Calculated properties

1. C2 Co6 Ga1 Mg1 (Fm-3m), neutral point defect V_{Ga}, 40 atoms per supercell, pure elements as reference: r2SCAN defect formation energy 2.9 eV
2. As1 Ga2 In1 Sb2 (P3m1), neutral point defect As_{Sb} (next to 4 Ga), 24 atoms per supercell, pure elements as reference: r2SCAN defect formation energy -0.2 eV
3. Au2 Ge1 Sb1 (R-3m), (11-20) face, 7.9-Å-thick slab: HSE06 calculated band gap 0.0 eV
4. Sr6AsP3 (Cm): HSE06 calculated band gap 1.2 eV
5. Hf10 Pt1 Sb5 (C2), neutral point defect V_{Hf} (15-fold site), 32 atoms per supercell, pure elements as reference: HSE06 (remark: doubtful: it includes the strain energy of another functional's geometry) defect formation energy 2.1 eV
6. Al3 Co1 Cu6 (P3m1), point defect Li_{Cu} (site 5 of 6), 16.7% Li doping: LAK density of states within about 0.4 eV of the Fermi level 0.306 states/eV per atom, spin polarisation near the Fermi level -16.02 %, net spin moment of the cell 1.465 μB, largest spin moment on one atom 1.599 μB
7. AgFeS2 (I-42d), neutral S vacancy, 40-atom cell: r2SCAN-L net spin moment of the cell 0.000 μB, largest spin moment on one atom 3.290 μB
8. Ru1 Si1 Ta1 (Pnma), (010) face, 5.8-Å-thick slab: HSE06 work function 4.7 eV
9. Ba4 Ni1 O6 (R-3c), neutral point defect V_{Ba} (6-fold site), 44-site supercell: HSE06 calculated widest gap near the Fermi level 1.807 eV, calculated gap between filled and empty levels 0.000 eV, net spin moment of the cell 2 μB, largest spin moment on one atom 0.339 μB
10. C8 Ta7 V1 (P-1): HSE06 density of states within about 0.4 eV of the Fermi level 0.280 states/eV per atom
11. yttrium orthovanadate (YVO4) (I4_1/amd), point defect Re_{Y}, 1/8 substitution: r2SCAN (remark: doubtful) lattice constant a 7.034 Å, lattice constant c 6.356 Å, mean distance from the doped site to its 8 nearest neighbours 2.274 Å, change in volume per atom -1.526 %
12. Ag1 Al1 Au1 Y1 (F-43m), (110) face, 9.5-Å-thick slab: PET-OMAD-S (machine-learned potential) surface energy 1.0 J/m²
13. V2SiO5 (I41/amd): TPSSh largest spin moment on one atom 1.860 μB
14. ordered InAs0.2Sb0.8 (I-4), point defect Te_{Sb}, 1/12 substitution: r2SCAN lattice constant a 10.26 Å, lattice constant c 6.508 Å, mean distance from the doped site to its 4 nearest neighbours 2.954 Å, change in volume per atom 0.995 %
15. Ge1 Li2 Ra1 Se4 (I-42m): LAK mean electron mass 0.42 electron masses
16. Ga1 Si2 Ta5 (Fmmm), point defect Zn_{Ga}, 1/4 substitution: r2SCAN+SOC (remark: doubtful: it includes the strain energy of another functional's geometry) substitution energy 0.9 eV
17. Hf1 Mo1 Si6 Ti1 (P2), neutral point defect Hf_{Mo}, 36-site supercell: r2SCAN mean outward shift of the defect site's first shell of neighbours 0.048 Å, largest shift of a host atom 0.074 Å
18. F6 Hg1 Li1 Rb1 (P312): HSE12s+SOC (remark: doubtful) calculated band gap 0.7 eV
19. Al28 As12 In7 S2 Sb21 (P1), middle dopant pair: HSE06 (remark: doubtful: it includes the strain energy of another functional's geometry) interaction energy of the pair (negative for attraction) 0.019 eV
20. ordered Cd0.5Zn0.5Te (Pmc2_1): HSE12s calculated smallest direct gap 1.864 eV
21. Ba4PdAu (C2/c), (001) surface, 9.5 Å film: HSE06 (remark: doubtful: it includes the strain energy of another functional's geometry) surface energy 0.3 J/m²
22. WMoC2 (Imm2), (100) surface, 5.8 Å film: PBEsol surface energy 4.0 J/m²
23. Pb1 Se2 Sr1 (P4/mmm), point defect Bi_{Pb}, 1/8 substitution: PBEsol (remark: doubtful) net spin moment of the cell 0.250 μB, largest spin moment on one atom 0.078 μB
24. Au5 Hf1 (Cmmm), (010) face, 6.0-Å-thick slab: MS-PBEl work function 4.9 eV
25. TaIr (P4/mmm), neutral H interstitial, 32-atom cell, Ta-rich: PBEsol defect formation energy 0.0 eV
26. monoclinic cerium niobate, (010) face, 5.6-Å-thick slab: PBEsol density of states within about 0.2 eV of the Fermi level 1.399 states/eV per atom, spin polarisation near the Fermi level 99.99 %, largest spin moment on one atom 0.873 μB
27. C8 Mo2 Si3 Ti3 (P3m1), point defect Al_{Si} (site 1 of 3), 16.7% Al doping: mBEEF density of states within about 0.4 eV of the Fermi level 0.324 states/eV per atom
28. Ga2 In2 S1 Se3 (Pm): PET-OMat-S+D3(BJ) (machine-learned potential) shear modulus (Hill average) 17.27 GPa, Young's modulus (Hill average) 43.47 GPa, Poisson's ratio (Hill average) 0.258
29. ordered RuSi0.5Ge0.5 (P2_1): PBE0 calculated band gap 1.3 eV [measured: RuSi0.5Ge0.5 (alloy, P213): band gap = 0.2 eV (electrical transport)]
30. rock-salt ZrC (Fm-3m), Ce substituting for Zr, 1 in 16: HSE06 substitution energy 2.0 eV
31. F6 Fe1 K2 Na1 (Fm-3m), neutral point defect V_{Na}, 40 atoms per supercell, pure elements as reference: PBEsol defect formation energy 4.5 eV
32. β-cristobalite silica (I-42d), point defect Ir_{Si}, 12.5% Ir doping: PBEsol calculated gap between filled and empty levels 0.569 eV